DFT results

Within r2SCAN+rVV10, Y5Zn2Bi (space group I4/mcm) is found to have a volume of 26.5 Å³ per atom.
Sc2Zr3N4 (space group P-3m1) was studied in r2SCAN+rVV10, where its volume equals 13.1 Å³ per atom.
Within DFT (r2SCAN), AlSiPo (space group R-3m) is found to have a volume of 29.4 Å³ per atom.
FeAs (iron monoarsenide) (space group P63/mmc) was studied in DFT (r2SCAN), where its volume equals 15.1 Å³ per atom. When FeAs (Pnma) is measured, the volume is 13.81 Å³/atom (diffraction).